Calculated properties

When Ag2HgSiSSe3 (Cm) is calculated with BEEF-vdW, the heat of formation is -0.25 eV per atom.
We ran WC on cubic LiYPtPb (F-43m) (on the lattice of LiYPtSn) and found that its theoretical smallest direct gap is 0.543 eV.
We ran hybrid DFT (HSE06) on rhombohedral LaAg2Zn (R-3m) and found that its N(E) within ~0.2 eV of E_F is 0.634 states/eV per atom and its Fermi velocity averaged over the Fermi surface is 5.386 10⁵ m/s.
When tetragonal Lu4Ir2AgAuC2 (I4/mmm) is calculated with DFT (r2SCAN), the heat of formation is -0.72 eV per atom.
We ran hybrid DFT (HSE06) on rhombohedral TiNb2GaC3 (R3m) and found that its N(E) within ~0.2 eV of E_F is 0.592 states/eV per atom.
We ran GFN1-xTB (tight binding) on HfSi5C6 (R3) and found that its hole conductivity effective mass (directional harmonic mean) is 2.922 m0, its G_H is 91.77 GPa, its Hill Young's modulus E_H is 235.1 GPa, its elastic stiffness c11 is 312.9 GPa and its elastic stiffness c12 is 126.3 GPa.
When GeSi7 (P3m1) (-1% biaxial strain in the (10-10) plane) is calculated with Tersoff (force field), the strain-induced change in total energy is 2.439 meV/atom and the mean in-plane normal stress in the tension-positive convention is -1.941 GPa.
We ran DFT (r2SCAN) on monoclinic AgSbS (C2/m) and found that its smallest first-neighbour distance of antimony is 2.501 Å and its distance from Sb to its farthest first-shell neighbor is 2.501 Å.
When rhombohedral AlS (R-3m) (on the lattice of GaS) is calculated with r2SCAN+rVV10, the mean nearest-neighbour distance is 2.313 Å and the ⟨d_NN⟩ (Al site, 4-fold coordination) is 2.378 Å.
When tetragonal RuPdP (P4/nmm) (on the lattice of CoPdP) is calculated with PBEsol+DMFT, the theoretical band-gap energy is 0.00 eV.
When orthorhombic CdZn3O4 (Pmm2) is calculated with DFT (r2SCAN) (remark: without LO-TO splitting), the highest Γ-point phonon frequency is 542 cm⁻¹.
We ran HSE12s+SOC on MgSi (Cmcm) and found that its N(E) within ~0.2 eV of E_F is 0.319 states/eV per atom and its Fermi velocity averaged over the Fermi surface is 7.909 10⁵ m/s.
When half-Heusler ZrIrSb is calculated with DFT (LDA) (remark: without LO-TO splitting), the highest Γ-point phonon frequency is 207 cm⁻¹.
When trigonal Sn2ZrS4Te2 (P3m1) is calculated with vdW-DF3-opt2, the N(E) within ~0.2 eV of E_F is 0.248 states/eV per atom.
When orthorhombic HfIrCu (Cmcm) (-2.25% biaxial strain in the (010) plane, other dimensions held) is calculated with r2SCAN+rVV10, the N(E) within ~0.2 eV of E_F is 0.504 states/eV per atom, the strain-induced change in total energy is 25.02 meV/atom and the mean in-plane normal stress in the tension-positive convention is -11.90 GPa.
We ran DFT (LDA) on TiSi2-type RuAl2 (-1.5% uniaxial strain along [010]) and found that its average volume per atom is 13.3 Å³ per atom.
Measurements on NbRu (P4/mmm) find a volume of 15.21 Å³/atom (diffraction). We ran DFT (PBEsol) on NbRu (Pmmn) and found that its average volume per atom is 15.6 Å³ per atom.
In the lab, Ga2Al3N5 (alloy, P63mc) shows a band gap of 5.0 eV (film, 10 K, band-edge photoluminescence peak). When orthorhombic Ga2Al3N5 (Imm2) (at 5 GPa) is calculated with M06-SX, the theoretical band-gap energy is 4.78 eV.
We ran hybrid DFT (HSE06) on Ca2NI (P63/mmc) (at 1.5 GPa) and found that its theoretical band-gap energy is 3.40 eV.
When Sr4SeTe3 (Cmmm) (on the lattice of Ba4SeTe3) is calculated with CAM-B3LYP, the theoretical smallest direct gap is 5.322 eV.
When SbGaF6 (R-3) is calculated with optB88-vdW (remark: doubtful: it includes the strain energy of another functional's geometry), the heat of formation is -2.57 eV per atom.
When trigonal Ca3SrNb2O9 (P-3m1) is calculated with SevenNet-0+D3(BJ) (machine-learned potential), the average volume per atom is 15.3 Å³ per atom.
We ran PBE0+SOC on monoclinic Y4ScAlN6 (C2/m) (remark: doubtful: the cell and its end members may not have kept one structure) and found that its energy of mixing ΔE_mix (reference states: Y2ScN3 and Y2AlN3, both in space group Immm) is 16.76 meV/atom.
We ran GW (G0W0 from HSE06) on ZnHfN2 (I-42d) (+2.4% biaxial strain in the (001) plane, other dimensions held) and found that its theoretical smallest direct gap is 3.992 eV.